Crystal & Symmetry & Case & measured & Method & Remark & Result \\
\hline
Pt$_2$CuAl & P4/mmm & neutral V$_\text{Cu}$ defect, 32-atom cell & - & DFT-PBE & - & average nearest-neighbor outward relaxation at the defect site -0.033 Å; largest displacement magnitude among host-lattice atoms 0.054 Å \\
(11$\bar{2}$0) CoPtNi surface & P3m1 & 5.2 Å film & - & CHGNet 0.3.0 (machine-learned potential) & - & surface energy per unit area 1.50 J m⁻² \\
LiNbO3-type magnesium metasilicate & - & neutral V$_\text{Mg}$ defect, 40-atom cell & - & r2SCAN+D3(BJ)-ATM & - & total magnetic moment per cell 2 μ_B; max. atomic spin moment m$_s$ 0.262 μ_B \\
ζ′-Au$_5$Sn & - & Ga$_\text{Sn}$ defect, 1 in 4 & - & PBE+D3(BJ) & doubtful: it includes the strain energy of another functional's geometry & ΔE$_{sub}$ -0.16 eV \\
AlB2-type lutetium diboride & P6/mmm & - & - & DFT-r2SCAN & - & electronic DOS in a window of about ±0.2 eV centered on the Fermi energy 0.262 states/eV per atom; mean Fermi speed 7.240 10⁵ m/s \\
(010) In$_3$P$_2$Sb surface & Imm2 & 6.4 Å film & - & DFT-r2SCAN & - & average nearest-neighbour interatomic distance 2.591 Å; vertical distance between the film's topmost and bottommost nuclei 4.751 Å; closest atom–atom distance 2.541 Å \\
TaWS4 & Cm & sheet, 1 layer & - & DFT (LDA) & - & workfunction 6.09 eV \\
In2AlP3 & I-4m2 & (100) surface, 4.1 Å film & - & HSE06@PBE & - & CBM depth below vacuum 3.46 eV \\
ScGaAl2N4 & Cm & (010) surface, 4.9 Å film & - & DFT-PBE & - & ionisation energy 4.81 eV \\
(111) antifluorite disodium telluride surface & - & 8.2 Å film & - & PBE0@PBE & - & theoretical smallest direct gap 3.737 eV \\
scandium diboride & Cmmm & - & - & DFT-PBEsol & - & electronic DOS in a window of about ±0.4 eV centered on the Fermi energy 0.294 states/eV per atom; unscreened plasma energy averaged over polarisation directions 5.646 eV; direction-averaged resistivity scaling figure of merit (ρ$_{0λ}$) 9.768 10⁻¹⁶ Ω m² \\
Pb6SeSTe4 & #65 & - & - & GFN1-xTB (tight binding) & - & bulk modulus 97 GPa \\
tin(IV) oxide & - & thin film exposing the (001) face, about 8 Å thick, with Ge for the outermost Sn & - & DFT-HSE06 & - & ionisation energy 8.66 eV \\
WGeSi & Amm2 & neutral Ge vacancy (next to 2 Ge, 3 Si and 5 W), 24-atom cell, from the pure elements & - & PET-MAD-S 1.6 (machine-learned potential) & - & ΔE$_f$ 1.16 eV \\
(001) alpha-plumbous fluoride surface & Pnma & 3.8 Å film & - & DFT-PBEsol & - & surface energy per unit area 0.19 J m⁻² \\
HfZrTiN$_3$ & P3m1 & neutral V$_\text{Zr}$ defect, 24-atom cell, from the pure elements & - & DFT-PBEsol & - & ΔE$_f$ 3.13 eV \\
Ba$_2$PbTi$_3$O$_9$ & P3m1 & - & - & revPBE & - & harmonic mean of the directional hole effective masses 1.548 m0 \\
face-centered cubic gold & - & - & - & r2SCAN+D3(BJ) & - & electronic DOS in a window of about ±0.2 eV centered on the Fermi energy 0.263 states/eV per atom; mean Fermi speed 14.47 10⁵ m/s \\
Ti$_3$Co$_3$GeSi$_2$ & P$\bar{6}$2m & - & - & WC & - & electronic DOS in a window of about ±0.4 eV centered on the Fermi energy 0.715 states/eV per atom \\
KNi$_2$Se$_2$ & I4/mmm & neutral V$_\text{Ni}$ defect, 25-atom cell & - & DFT-PBEsol & - & electronic DOS in a window of about ±0.4 eV centered on the Fermi energy 1.020 states/eV per atom \\
inverse spinel magnesium orthostannate & Imma & Al$_\text{Sn}$ defect, 1 in 4 & - & HSE03 & - & theoretical largest eigenvalue gap in the neighborhood of the Fermi level 3.514 eV; theoretical gap between the highest occupied and lowest unoccupied levels 0.000 eV; total magnetic moment per cell 1 μ_B; max. atomic spin moment m$_s$ 0.303 μ_B \\
HfSSe & P3m1 & 2D sheet, 1 layer & - & HSE06@PBE & - & theoretical smallest direct gap 2.592 eV \\
dicesium tin hexaiodide & Fm$\bar{3}$m & - & volume = 43.67 Å³/atom (293 K, diffraction) & PET-OMat-S (machine-learned potential) & - & atomic volume 48.8 Å3/atom \\
(111) Cu3Au-type Pt$_3$Mn surface & - & 4.5 Å film & - & DFT-PBE & - & workfunction 5.18 eV \\
Ba2ZrHfO6 & Fm-3m & - & - & DFT-PBEsol & doubtful & ε(0) 52.7 \\
BaIn4 & I4/mmm & neutral Ba vacancy, 25-atom cell & - & DFT-PBEsol & - & electronic DOS in a window of about ±0.4 eV centered on the Fermi energy 0.331 states/eV per atom \\
Fe4Co & I4/mmm & (001) surface, 14.3 Å film & - & AM05 & - & total magnetic moment per atom 2.48 Bohr magnetons per atom \\
(11$\bar{2}$0) niobium monophosphide surface & P$\bar{6}$m2 & 11.5 Å film & - & DFT-PBEsol & - & workfunction 4.10 eV \\
dihafnium silicide & I4/mcm & neutral V$_\text{Si}$ defect, 24-atom cell & - & DFT (LDA) & - & electronic DOS in a window of about ±0.4 eV centered on the Fermi energy 0.544 states/eV per atom \\
VCrCl$_6$ & R3 & - & - & rev-vdW-DF2 & - & lattice parameter a 5.989 Å; unit-cell parameter c 17.06 Å; mass density 2.967 g cm⁻³; average nearest-neighbour interatomic distance 2.348 Å; average spacing between neighboring layers 5.686 Å \\
(110) CsKO surface & F$\bar{4}$3m & 11.7 Å film & - & DFT (LDA) & - & CBM depth below vacuum 1.38 eV \\
(11$\bar{2}$0) RbO$_3$Cl surface & R3m & 6.1 Å film & - & DFT-PBEsol & - & CBM depth below vacuum 1.37 eV \\